Calculated properties

Os₄Sb [P2₁/m] (no spin) was studied in r2SCAN, where its V/N equals 18.5 A^3/atom. Cu₄FeGaRh₄O₁₁ [P3m1] was studied in r2SCAN+U, where its V/N equals 11.5 A^3/atom. TaGaC [Pma2] was studied in r2SCAN, where its V/N equals 13.7 A^3/atom. Within r2SCAN, WSi [Pm-3m] is found to have a V/N of 14.0 A^3/atom. Within r2SCAN+rVV10, In₈GeTe₁₄ [P222₁] is found to have a V/N of 35.6 A^3/atom. Ni₂CuSi₂ [P2₁/m] was studied in r2SCAN, where its V/N equals 11.5 A^3/atom. Within r2SCAN+U, CrMo₂O₆ [P4₂/mnm] is found to have a V/N of 10.9 A^3/atom. Cs₂Ba₄Fe₄Sn₃O₁₇ [R32] was studied in HSE06, where its V/N equals 16.9 A^3/atom. Within r2SCAN, MnPd₃Au₅ [Imm2] is found to have a V/N of 16.3 A^3/atom. LaNbO₃ [Pma2] was studied in r2SCAN, where its V/N equals 14.2 A^3/atom. BaSrAuN [Cmcm] was studied in r2SCAN+rVV10, where its V/N equals 24.9 A^3/atom. Within r2SCAN, ScIrB₂ [Pnma] (no spin) is found to have a V/N of 11.3 A^3/atom. Within r2SCAN, Y₂AgCuO₄ [R3̄m] is found to have a V/N of 15.9 A^3/atom. Within r2SCAN, Mn₂Rh₁₂P₇ [P6̄] is found to have a V/N of 13.8 A^3/atom. Sc₄CoPd₃Sb₄ [P4̄3m] was studied in r2SCAN, where its V/N equals 20.6 A^3/atom. In₂Al [P3̄] was studied in r2SCAN, where its V/N equals 22.9 A^3/atom. Within r2SCAN+rVV10, cinnabar-type HgSe [P3221] is found to have a V/N of 26.1 A^3/atom. When HgSe (F-43m) is measured, the volume is 28.07 Å³/atom (diffraction). Within r2SCAN, Nb₁₅Fe₁₆Sb₁₆ [P4̄2m] is found to have a V/N of 17.8 A^3/atom. Within r2SCAN, LaGa₃O₃ [Pmma] is found to have a V/N of 17.8 A^3/atom. Within r2SCAN, Nb₈C [I4/mmm] is found to have a V/N of 17.1 A^3/atom. PtGe₃ [P3̄m1] was studied in r2SCAN, where its V/N equals 19.8 A^3/atom. SrCuScF₆ [P4mm] was studied in r2SCAN, where its V/N equals 14.9 A^3/atom. Within r2SCAN, AlTa₃N₆ [I4₁/amd] is found to have a V/N of 12.2 A^3/atom. Cu₅Sc₆VO₁₃ [Pmm2] was studied in r2SCAN+U, where its V/N equals 12.5 A^3/atom. LaAu₂InO₄ [P1̄] was studied in r2SCAN, where its V/N equals 15.7 A^3/atom. Within r2SCAN, Th₂CoNi₉ [Immm] is found to have a V/N of 13.8 A^3/atom. Within r2SCAN, Ca₃LaAlAs₄ [Pbam] is found to have a V/N of 26.2 A^3/atom. Fe₂PdS₄ [Cmmm] was studied in r2SCAN+rVV10, where its V/N equals 17.3 A^3/atom. Sb₂SiTe₅ [R3̄m] was studied in r2SCAN+rVV10, where its V/N equals 30.3 A^3/atom. Within r2SCAN, YNbF₆ [P1̄] is found to have a V/N of 15.2 A^3/atom. Within r2SCAN+U, Fe₁₁Ti₄O₂₄ [Cc] is found to have a V/N of 10.9 A^3/atom. MnFe₃Al [P2₁/c] was studied in r2SCAN, where its V/N equals 12.6 A^3/atom.